Simulation summary

Within SevenNet-0 (machine-learned potential), InTlF6 (space group R-3) is found to have a volume per atom of 16.6 Å3/atom.
hexagonal TiPdSi (space group P-62m, no. 189) was studied in GGA-PBEsol, where its volume per atom equals 14.5 Å3/atom.
Within GGA-PBEsol, RbCaVI2Cl4 (space group C2) (no spin) is found to have a volume per atom of 32.8 Å3/atom.
tetragonal ZrPd5In (space group P4/mmm, no. 123) was studied in HSE, where its volume per atom equals 17.3 Å3/atom.
orthorhombic MoNb2WSe8 (space group Pmm2, no. 25) was studied in r2SCAN+D3(BJ), where its volume per atom equals 21.2 Å3/atom.
orthorhombic ordered Mg0.5Zn0.5Se (space group Pmm2, no. 25) was studied in PET-MAD-S 1.6 (machine-learned potential), where its volume per atom equals 24.5 Å3/atom.
Within GGA-PBEsol, tetragonal HfAu2 (space group I4/mmm, no. 139) (under 3 GPa) is found to have a volume per atom of 17.6 Å3/atom.
monoclinic In3GaAl4SbAs7 (space group Pm, no. 6) (+2.4% isotropic strain within the (100) plane) was studied in GGA-PBEsol, where its volume per atom equals 26.2 Å3/atom.
rhombohedral B4Al3NAs6 (space group R3m, no. 160) was studied in PET-OMat-S (machine-learned potential), where its volume per atom equals 16.8 Å3/atom.
beta-Bi2O3 (-0.5% [110] uniaxial strain) was studied in GGA-PBEsol, where its volume per atom equals 16.7 Å3/atom. When unstrained Bi2O3 (P-421c) is measured, the volume is 16.91 Å³/atom (diffraction).
Within OFR2, cubic Na2CaGe (space group Fm-3m, no. 225) is found to have a volume per atom of 23.0 Å3/atom.
Within HSE, orthorhombic Cs4Ag2PAs (space group Amm2, no. 38) (-1.6% isotropic strain within the (100) plane) is found to have a volume per atom of 36.1 Å3/atom.
Within r²SCAN, rhombohedral Pb3Hg2SSe4 (space group R3m, no. 160) is found to have a volume per atom of 26.5 Å3/atom.
Within MACE-MPA-0 (machine-learned potential), rhombohedral Ni3In2Se2 (space group R-3m, no. 166) (+1% isotropic strain within the (0001) plane) is found to have a volume per atom of 17.9 Å3/atom.
Within PET-MAD-S 1.6+D3(BJ) (machine-learned potential), stibnite (Sb2S3) is found to have a volume per atom of 24.5 Å3/atom. Measurements on it find a volume of 24.36 Å³/atom (diffraction).
Within SevenNet-0 (machine-learned potential), trigonal Nb2Co8NiAl (space group P3m1, no. 156) is found to have a volume per atom of 12.2 Å3/atom.